Simulation summary

Compound & Symmetry & Case & Theory & Remark & Result & measured \\
\hline
Hf$_{2}$Fe$_{2}$Ir$_{2}$InGa & P$\bar{4}$m2, tetragonal & lattice parameters set to Hf$_{2}$Fe$_{2}$Ir$_{2}$AlGa values & r2SCAN meta-GGA & - & mean distance to the nearest neighbour 2.642 Å; mean distance from the In site to its 8 nearest neighbours 2.689 Å & - \\
RhCu$_{2}$ & Cmcm, orthorhombic & - & r2SCAN-L & - & volume 12.7 Å³ per atom & - \\
BiNi$_{2}$GaO$_{6}$ & R3, rhombohedral & under biaxial strain of -3.6% in the (11$\bar{2}$0) plane & r2SCAN meta-GGA & doubtful: the gap is so narrow that the bands may be crossed or inverted & theoretical band gap 0.11 eV & - \\
MgSn$_{2}$As$_{2}$ & Cmc2$_{1}$, orthorhombic & - & DFT (PBEsol) & - & volume 23.9 Å³ per atom & - \\
TiTaCr$_{2}$C$_{4}$ & R$\bar{3}$m, rhombohedral & - & PET-OMat-S (machine-learned potential) & without LO-TO splitting & highest zone-center phonon frequency 654 cm⁻¹ & - \\
Ti$_{3}$Ni$_{2}$Cu & P$\bar{3}$m1, trigonal & - & r2SCAN meta-GGA & - & density of states within about 0.2 eV of the Fermi level 1.178 states/eV per atom & - \\
Bi2SbS2 & C2/m & - & BLYP & - & theoretical smallest direct gap 0.373 eV & - \\
In2CS & I-42d & +4.5% uniaxial strain along [110] & DFT-LDA & - & volume 20.4 Å³ per atom & - \\
HfZr$_{6}$In & Amm2, orthorhombic & -0.8% [001] uniaxial strain & r2SCAN meta-GGA & - & density of states within about 0.4 eV of the Fermi level 1.153 states/eV per atom; energy relative to the unstrained cell 0.440 meV/atom; uniaxial stress, positive in tension -0.879 GPa & - \\
FePt$_{3}$Cu$_{2}$ & P4/mmm, tetragonal & - & DFT (PBEsol) & doubtful: the cell is unstable against strain in DFT & elastic constant C11 203.7 GPa; elastic constant C12 251.6 GPa; elastic constant C13 210.5 GPa; elastic constant C33 283.1 GPa; elastic constant C44 117.0 GPa & - \\
Sn4Ge2Se3Te3 & P2/m & - & PET-MAD-S 1.6 (machine-learned potential) & - & shear modulus (Hill average) 26.73 GPa; Young's modulus (Hill average) 67.02 GPa; Poisson's ratio (Hill average) 0.254; longitudinal speed of sound in a polycrystal 3.639 km/s; transverse speed of sound in a polycrystal 2.090 km/s; elastic Debye temperature 227.5 K & - \\
Pd2CuGa & P4/mmm & +0.8% biaxial strain in the (001) plane & r2SCAN meta-GGA & - & lowest optical phonon at the zone centre (negative if imaginary) 105.2 cm⁻¹ & - \\
HfTiS$_{2}$Se$_{2}$ & P$\bar{3}$m1, trigonal & under biaxial strain of +1% in the (0001) plane & r2SCAN+D3(BJ) & - & volume 22.3 Å³ per atom & - \\
ZrTaV$_{4}$ & I2$_{1}$2$_{1}$2$_{1}$, orthorhombic & - & PET-OMAD-S (machine-learned potential) & - & formation energy -0.01 eV per atom & - \\
BaMg2LaCu & P4/mmm & - & r2SCAN meta-GGA & - & density of states within about 0.2 eV of the Fermi level 0.869 states/eV per atom & - \\
UAl3 & Pm-3m & +2.25% uniaxial strain along [001], other dimensions held & r2SCAN meta-GGA & not the ground state & net magnetic moment 0.68 μB per atom & - \\
CrNiSi & Pnma, orthorhombic & moments alternating up-down-up-down & DFT (PBEsol) & - & lattice constant a 5.635 Å; lattice constant b 3.600 Å; lattice constant c 6.778 Å; density 6.703 g/cm³; mean distance to the nearest neighbour 2.296 Å & CrNiSi (Pnma): a = 5.667, b = 3.613, c = 6.887 Å (powder, Guinier X-ray diffraction, on the paper's own axes) \\
ZnPbO$_{3}$ & R32, rhombohedral & - & r2SCAN+rVV10 & - & theoretical band gap 0.20 eV & - \\
Ru$_{2}$PtAl$_{4}$ & R$\bar{3}$m, rhombohedral & - & DFT (PBEsol) & - & density of states within about 0.2 eV of the Fermi level 0.423 states/eV per atom; shear modulus (Hill average) 69.68 GPa; Young's modulus (Hill average) 184.5 GPa; elastic constant C11 298.5 GPa; elastic constant C12 127.0 GPa; elastic constant C13 118.0 GPa & - \\
Ti$_{2}$TaMo$_{5}$ & P4$_{2}$/mmc, tetragonal & - & MACE-MPA-0 (machine-learned potential) & - & bulk modulus 213 GPa & - \\
Sc$_{2}$CuAgO$_{4}$ & P$\bar{6}$m2, hexagonal & - & MACE-MPA-0 (machine-learned potential) & without LO-TO splitting & highest zone-center phonon frequency 699 cm⁻¹ & - \\
Hf4CN & Cmmm & - & DFT (PBEsol) & - & density of states within about 0.2 eV of the Fermi level 0.480 states/eV per atom & - \\
Y$_{2}$C$_{3}$N$_{6}$ & C2/m, monoclinic & under biaxial strain of +1.2% in the (001) plane & DFT (PBEsol) & doubtful & hole mass (harmonic mean over directions) 1.456 m_e & - \\
ThRhAs & F$\bar{4}$3m, cubic & lattice parameters set to ThRhSb values & MACE-MPA-0 (machine-learned potential) & - & bulk modulus 53 GPa & - \\
Ta$_{2}$WN$_{3}$ & P$\bar{6}$, hexagonal & - & DFT (PBEsol) & - & volume 11.1 Å³ per atom & - \\
ordered V$_{3}$Sn$_{0.5}$Ge$_{0.5}$ & Pm$\bar{3}$, cubic & - & MS-PBEl & doubtful: the cells may be in different spin or electronic states, so their differences needn't come from the stated change & density of states within about 0.2 eV of the Fermi level 1.494 states/eV per atom & - \\
M'-lutetium tantalate & - & under biaxial strain of -0.75% in the (010) plane & r2SCAN meta-GGA & - & volume 11.9 Å³ per atom & unstrained LuTaO4 (P2/c): volume = 11.92 Å³/atom (diffraction) \\
Ag4Cu5Al3 & P3m1 & - & r2SCAN meta-GGA & - & volume 14.2 Å³ per atom & - \\
Zr$_{6}$FeAl$_{2}$ & P$\bar{6}$2m, hexagonal & - & r2SCAN meta-GGA & - & volume 20.1 Å³ per atom & volume = 20.29 Å³/atom (diffraction) \\
TaCu$_{5}$ & P4/mmm, tetragonal & - & MACE-MPA-0 (machine-learned potential) & - & shear modulus (Hill average) 45.67 GPa; Young's modulus (Hill average) 122.4 GPa; elastic constant C11 187.4 GPa; elastic constant C12 82.01 GPa; elastic constant C13 115.5 GPa; elastic constant C33 149.0 GPa & - \\
Nb2V2S5Se3 & P3m1 & at 3 GPa & r2SCAN+D3(BJ) & - & volume 18.2 Å³ per atom & - \\
IrCoRhAl4 & Amm2 & - & BEEF-vdW & - & density of states within about 0.2 eV of the Fermi level 0.441 states/eV per atom & - \\